Simulation summary

With DFT (LDA), we obtain for Ag₂BeGeS₄ in I4̄2m (in the BeAg₂SnS₄ lattice) (remark: without LO-TO splitting) a top zone-centre optical mode of 506 cm⁻¹.

With DFT (LDA), we obtain for H4PbNCl3 in R3 (remark: doubtful: it includes the strain energy of another functional's geometry) an enthalpy of formation of -0.96 eV/atom.

Calculations on CdPb₄S₅ in I4 with r2SCAN+rVV10+SOC yield a V/N of 25.0 Å³/atom.

With DFT-PBEsol, we obtain for AgInRuH6 in P312 (on the lattice of KInRuH6) (remark: doubtful: a control may not isolate what it is meant to, or may not be quite as described) an average DOS within approximately ±0.2 eV of the Fermi level of 0.160 states/eV per atom.

With DFT-r2SCAN, we obtain for NaZnAsO₄ (sodium zinc arsenate) in I4̄ a ρ of 3.631 g/cc, a ⟨dNN⟩ of 1.824 Å, an a of 5.239 Å, a c of 7.574 Å and a mean distance d_avg of the 4 nearest atoms from the Zn site of 1.960 Å.

Calculations on MoS₃ (molybdenum trisulfide) in P6₃ with DFT-r2SCAN yield a V/N of 21.2 Å³/atom.

Calculations on ZnBeGe₂As₄ in I4̄ with DFT-HSE06 yield a min. optical phonon freq. at Γ (imag. as negative) of 90.46 cm⁻¹.

With DFT-r2SCAN, we obtain for LaCoSn5 in P4/mmm an average DOS within approximately ±0.2 eV of the Fermi level of 0.552 states/eV per atom, a polycrystalline shear modulus in the Voigt-Reuss-Hill approximation of 28.13 GPa, a polycrystalline Young's modulus (Hill) of 74.50 GPa, a C11 of 104.8 GPa, a C12 of 63.13 GPa and a C13 of 44.40 GPa.

With SevenNet-0 (machine-learned potential), we obtain for In₂ZnCu₂Se₃S₂ in Cm a polycrystalline shear wave velocity of 1.867 km s⁻¹ and a Debye temperature derived from elastic moduli of 217.9 K.

With r2SCAN+D3(BJ), we obtain for Zn₃Se₂Te in P3m1 (remark: doubtful: it includes the strain energy of another functional's geometry) an enthalpy of formation of -0.71 eV/atom.

Calculations on Ga₂Se₅ in C2/m with r2SCAN+D3(BJ) yield a direction-averaged hole mass mh (harmonic mean) of 0.732 m_0.

With DFT-r2SCAN, we obtain for GaCdAsSe in R3m (remark: without LO-TO splitting) a top zone-centre optical mode of 245 cm⁻¹.

Calculations on ZnPbSe₂ in Cm with DFT-HSE06 yield a min. optical phonon freq. at Γ (imag. as negative) of 33.37 cm⁻¹.

Calculations on YSrSi₄ in I4̄m2 (in the SrYAl₄ lattice) with PET-OMat-S (machine-learned potential) yield a min. optical phonon freq. at Γ (imag. as negative) of 58.91 cm⁻¹.

Calculations on NbTiGe in P6̄2m with DFT-PBEsol yield a C33 of 245.5 GPa, a C44 of 103.1 GPa, a ν_VRH of 0.290, a longitudinal wave velocity of the polycrystalline aggregate of 6.236 km s⁻¹, a polycrystalline shear wave velocity of 3.393 km s⁻¹ and a Debye temperature derived from elastic moduli of 446.4 K.

Experiment gives BaN2 (C2/c) a volume of 18.39 Å³/atom (295 K, diffraction). With DFT-HSE06, we obtain for BaN₂ (barium pernitride) in C2/c a V/N of 18.5 Å³/atom.

With DFT (LDA), we obtain for GaO in Imm2 (+1% uniaxial strain along [010]) a V/N of 15.1 Å³/atom.

With DFT-r2SCAN, we obtain for Sn₂PAs in R3m a V/N of 33.1 Å³/atom.

With DFT-r2SCAN, we obtain for CuCaO₂ in P4/mmm an average DOS within approximately ±0.2 eV of the Fermi level of 0.172 states/eV per atom and a ⟨vF⟩ of 6.839 10⁵ m/s.

Calculations on GaBAs₂ in P4̄m2 (under 9 GPa) with DFT-PBEsol (remark: without LO-TO splitting) yield a top zone-centre optical mode of 653 cm⁻¹.

With optB88-vdW, we obtain for MgGeSe2 in P-3m1 a calculated minimum direct energy gap of 0.913 eV.

Calculations on Rh₃TiSc₂ in P4/mmm with DFT-PBEsol yield a ρ(300 K) of 24.7 uOhm cm.

With PET-OMat-S (machine-learned potential), we obtain for NiV₄ in C2/m ((001) plane strained biaxially by +1.5%) a min. optical phonon freq. at Γ (imag. as negative) of 126.5 cm⁻¹.

Calculations on C11b AlCr₂ (+1% uniaxial strain parallel to [100]) with PET-OMat-S (machine-learned potential) (remark: without LO-TO splitting) yield a top zone-centre optical mode of 368 cm⁻¹.

Calculations on ScGe in Cmcm (+3% shear strain between [001] and [100]) with HISS yield a min. optical phonon freq. at Γ (imag. as negative) of 119.0 cm⁻¹.

With DFT-PBEsol, we obtain for AlGa₃PAs₃ in Pmm2 ((001) plane strained biaxially by +1.5%) (remark: without LO-TO splitting) a top zone-centre optical mode of 404 cm⁻¹.

With DFT-HSE06, we obtain for Ca3CuAl3Ge2 in P-62m an average DOS within approximately ±0.2 eV of the Fermi level of 0.172 states/eV per atom.

Calculations on ZnMg₃O₄ in Pmmm (-2% uniaxial strain parallel to [010]) with rigid-ion Morse (force field) yield an energy difference ΔE with respect to the unstrained lattice of 3.119 meV per atom and a uniaxial stress (tension positive) of -5.522 GPa.

Calculations on TaCaBa₂O₆ in C2/m with DFT-HSE06 yield a V/N of 15.4 Å³/atom.

Calculations on Mg₄S₂SeTe in Pm with PET-OMat-S (machine-learned potential) yield a Debye temperature derived from elastic moduli of 262.6 K.

With DFT-PBEsol, we obtain for SrThBr6 in R-3 (-1% biaxial strain in the (0001) plane) a static dielectric constant of 8.1.

With rVV10, we obtain for Sn₂W₂SSe₇ in P3m1 a V/N of 23.4 Å³/atom.